When V2O (space group P-3m1) is calculated with PBEsol, the volume per atom is 10.2 Å3/atom.
We ran PBEsol on BaBiO3 (space group Pm-3m) (at 4 GPa) and found that its volume per atom is 16.0 Å3/atom. In experiments on BaBiO3 (C2/m) at ambient pressure, the volume is 16.35 Å³/atom (diffraction).
We ran PBEsol on B7PAs2Sb4 (space group R3m) and found that its volume per atom is 15.8 Å3/atom.
When Pb₄SSeTe₂ (space group Imma, orthorhombic) is calculated with PET-OMAD-S (machine-learned potential), the volume per atom is 30.1 Å3/atom.
We ran rev-vdW-DF2 on GeIBr2 (space group C2/m) (at 2 GPa) and found that its volume per atom is 32.4 Å3/atom.
We ran r2SCAN+rVV10+SOC on CScTeY (space group P6₃mc, hexagonal) and found that its volume per atom is 20.2 Å3/atom.
We ran r2SCAN on GaP (space group Pa3̄, cubic) and found that its volume per atom is 18.7 Å3/atom. In experiments on GaP (F-43m), the volume is 20.24 Å³/atom (diffraction).
When Ba₂NbO₆Y (space group Fm3̄m, cubic) (+1.6% biaxial strain in the (001) plane) is calculated with r2SCAN, the volume per atom is 15.5 Å3/atom. When unstrained Ba2NbO6Y (Fm-3m) is measured, the volume is 14.99 Å³/atom (diffraction).
We ran rev-vdW-DF2 on Bi₃SbSe₂Te₄ (space group Pm, monoclinic) (+1% biaxial strain in the (010) plane) and found that its volume per atom is 32.9 Å3/atom.
We ran CHGNet 0.3.0 (machine-learned potential) on MnPtZn2 (space group P4/mmm) (at 2.5 GPa) and found that its volume per atom is 14.2 Å3/atom.
When Al4NPAs2 (space group P3m1) is calculated with GFN1-xTB (tight binding), the volume per atom is 19.3 Å3/atom.
We ran r2SCAN on CuHfZr₂ (space group P4/mmm, tetragonal) and found that its volume per atom is 20.0 Å3/atom.
When Cu3Au-type Cu₃Pd (+0.75% uniaxial strain along [110]) is calculated with EAM (force field), the volume per atom is 12.7 Å3/atom. When unstrained Cu3Pd (Pm-3m) is measured, the volume is 12.56 Å³/atom (diffraction).
When FeAlSi2 (space group Cmcm) (+4.5% uniaxial strain along [001]) is calculated with PET-OMat-S (machine-learned potential), the volume per atom is 13.4 Å3/atom.
We ran r2SCAN+rVV10 on FeP₄Ru (space group P2/m, monoclinic) (-1% biaxial strain in the (001) plane) and found that its volume per atom is 13.3 Å3/atom.
We ran r2SCAN on CoNi₆Si₇ (space group P4/mmm, tetragonal) (-1.5% biaxial strain in the (100) plane) and found that its volume per atom is 10.8 Å3/atom.